* ordered ZrSi0.5Ge0.5 in Pmn2_1: LDA density of states within about 0.2 eV of the Fermi level 0.245 states/eV per atom
* WMoSe2Te2 in P-6m2, (0001) biaxial strain, ε∥ = +1.2%: PBE+D3(BJ) lattice constant a 3.416 Å, lattice constant c 13.22 Å
* fluorite-type CoSi2 in Fm-3m, (110) surface, 7.5 Å film: PBE density of states within about 0.2 eV of the Fermi level 0.631 states/eV per atom
* Ga3PAsSb in P3m1, (11-20) surface, 6.2 Å film: WC electron affinity 4.72 eV
* TaMoS2Se2 in P-6m2, Fe dopant on a Ta site (Fe(Ta)), 1 out of 4: rev-vdW-DF2 substitution energy 1.77 eV
* (110) B2 CuZn surface, 8.4 Å thick layer: LDA density of states within about 0.2 eV of the Fermi level 0.373 states/eV per atom
* MnCoNi6 in P4/mmm: PBE lattice constant a 3.545 Å, lattice constant c 7.115 Å
* (100) In2GaAs3 surface in Imm2, 8.4 Å thick layer: PBE electron affinity 3.90 eV
* SnGeSiN4 in P2_1/m: r2SCAN shortest distance between two atoms 1.723 Å
* Cs6InAs3 in P21/m: MACE-MPA-0+D3(BJ) (machine-learned potential) volume 39.1 Å³ per atom [measured: volume 39.83 Å³/atom (diffraction)]
* HfSnSi2O8 in I-4m2, B substituting for Si (site 1 of 2), 1 in 6: PBE net spin moment of the cell 0.999 μB, largest spin moment on one atom 0.185 μB
* ordered SnS1.5Se0.5 in Pmc2_1, nanosheet, 2 monolayers: LDA (remark: doubtful) ionization potential 6.33 eV
* (11-20) ordered AlP0.5As0.5 surface in R3m, 17.7 Å thick layer: r2SCAN (remark: doubtful: it includes the strain energy of another functional's geometry) surface energy 0.94 J/m²
* ZnAlGaSe4 in I-4: SevenNet-0 (machine-learned potential) bulk modulus 37 GPa
* (001) rock salt ZrN surface, 6.8 Å thick layer: PBEsol surface energy 1.61 J/m²
* RhCuAl4 in I422: PET-OMAD-S (machine-learned potential) shear modulus (Hill average) 17.29 GPa, Young's modulus (Hill average) 49.37 GPa, elastic constant C11 136.8 GPa, elastic constant C12 134.0 GPa, elastic constant C13 77.77 GPa, elastic constant C33 179.0 GPa
* 1T-PtSe2 in P-3m1, nanosheet, 3 monolayers: PBE (remark: doubtful) density of states within about 0.2 eV of the Fermi level 0.167 states/eV per atom
* (110) beta-SiC surface, 13.9 Å slab, dangling bonds saturated with H: revPBE electron affinity 3.29 eV
* CdZn5O6 in P3m1, neutral Zn interstitial (Zn(i)), 36-atom supercell: r2SCAN calculated widest gap near the Fermi level 0.319 eV, calculated gap between filled and empty levels 0.319 eV
* PtPd3Ge2Si2 in Pm, Sn dopant on a Ge site (Sn(Ge)) (site 1 of 2), 25% Sn-doped: LDA density of states within about 0.4 eV of the Fermi level 0.282 states/eV per atom
* (100) alpha-CdSO4 surface in Pmn2_1, 6.6 Å thick layer: PBEsol ionization potential 7.48 eV
* ReVS3Te in Pmn2_1, nanosheet, layer count 1: PBE+D3(BJ) mean electron effective mass 0.57 electron masses
* Ta4Co2N in Fd-3m: PBE lattice constant a 11.60 Å [measured: a = 11.53 Å (eta (filled Ti2Ni type))]
* (010) In4Sn surface in C2/m, 3.6 Å thick layer: LDA (remark: doubtful: it includes the strain energy of another functional's geometry) surface energy 0.58 J/m²